{"compound": "Hf2Ta2C3", "space_group": "C2/m", "method": "PBEsol", "volume [Å³/atom]": 13.0}
{"compound": "InSn2Te3", "space_group": "No. 164", "method": "PBEsol", "volume [Å³/atom]": 30.4}
{"compound": "CaPd4Ga6", "space_group": "No. 187", "method": "HSE06", "volume [Å³/atom]": 17.2}
{"compound": "InGa2PSb2", "space_group": "No. 8", "method": "HSE06", "volume [Å³/atom]": 27.6}
{"compound": "potassium carbodiimide", "space_group": "No. 12", "method": "PET-MAD-S 1.6 (machine-learned potential)", "volume [Å³/atom]": 17.9}
{"compound": "MgCu5", "space_group": "R32", "method": "MACE-MPA-0 (machine-learned potential)", "volume [Å³/atom]": 12.9}
{"compound": "Hf2Zr2MoWIr2", "space_group": "No. 115", "method": "LDA", "volume [Å³/atom]": 16.9}
{"compound": "NaLiTa2Te4", "space_group": "No. 12", "method": "PET-MAD-S 1.6 (machine-learned potential)", "volume [Å³/atom]": 24.1}
{"compound": "Ba3Sr3Ge2O2", "space_group": "No. 166", "method": "PBEsol", "volume [Å³/atom]": 27.7}
{"compound": "Mg4SnGeO8", "space_group": "No. 216", "method": "rigid-ion Morse (force field)", "volume [Å³/atom]": 11.0}
{"compound": "Nb2VGe6", "space_group": "No. 21", "method": "PBEsol", "volume [Å³/atom]": 15.4}
{"compound": "YPt5Ga2", "space_group": "No. 69", "method": "PET-OMAD-S (machine-learned potential)", "volume [Å³/atom]": 15.7}
{"compound": "CuAgHgSiS4", "space_group": "No. 82", "method": "r²SCANh", "volume [Å³/atom]": 20.6}
{"compound": "Sc2Zr3Co2", "space_group": "No. 2", "method": "PBEsol", "volume [Å³/atom]": 18.9}
{"compound": "La8P4Se3", "space_group": "No. 12", "method": "HSEsol", "volume [Å³/atom]": 28.6}
{"compound": "K2CdGeS4", "space_group": "No. 121", "method": "PET-OMat-S (machine-learned potential)", "volume [Å³/atom]": 25.8}
{"compound": "ZrNb2Ti3Ge2Si", "space_group": "Amm2", "method": "r²SCAN", "volume [Å³/atom]": 16.8}
{"compound": "MgH2OCl2", "space_group": "No. 62", "method": "MACE-MPA-0+D3(BJ) (machine-learned potential)", "volume [Å³/atom]": 15.3}
{"compound": "YIrGe", "space_group": "Pnma", "method": "PET-MAD-S 1.6 (machine-learned potential)", "volume [Å³/atom]": 18.6}
{"compound": "HfRu2Ge", "space_group": "Fm-3m", "method": "r²SCAN", "volume [Å³/atom]": 15.0}
{"compound": "RuAgCu2", "space_group": "No. 156", "method": "PET-OMat-S (machine-learned potential)", "volume [Å³/atom]": 13.9}
{"compound": "Cs2GeF2Cl4", "space_group": "No. 139", "method": "SevenNet-l3i5 (machine-learned potential)", "volume [Å³/atom]": 30.0}
{"compound": "Nb2Ru", "space_group": "No. 69", "method": "MACE-MPA-0 (machine-learned potential)", "volume [Å³/atom]": 16.6}
{"compound": "tin(II) sulfide", "space_group": "No. 129", "method": "r²SCAN-L", "remark": "doubtful: it relaxed to a cell whose proportions differ from the given one's by over 8%", "volume [Å³/atom]": 26.5, "measured": "SnS (Pnma): volume = 24.31 Å³/atom (diffraction)"}
{"compound": "NbMoO5", "space_group": "No. 129", "method": "r²SCAN", "volume [Å³/atom]": 14.0}
{"compound": "VIr2Zn", "space_group": "No. 123", "method": "r²SCAN+SOC", "volume [Å³/atom]": 13.7}
{"compound": "Cu2SiS3", "space_group": "Cmc21", "method": "r²SCAN", "volume [Å³/atom]": 17.4}
{"compound": "AgAu3Hg4Se4", "space_group": "No. 2", "method": "r²SCAN", "remark": "doubtful: it relaxed to a cell whose proportions differ from the given one's by over 8%", "volume [Å³/atom]": 27.1}
{"compound": "Ru6CuRhAl16", "space_group": "No. 12", "method": "MACE-MPA-0 (machine-learned potential)", "volume [Å³/atom]": 13.8}
{"compound": "Cu2BiO3", "space_group": "No. 14", "method": "HSE06", "volume [Å³/atom]": 13.7}
{"compound": "Sr2AgGa", "space_group": "No. 38", "method": "PBEsol", "volume [Å³/atom]": 30.2}
{"compound": "Cs2KIrF6", "space_group": "Fm-3m", "method": "r²SCAN", "volume [Å³/atom]": 18.8}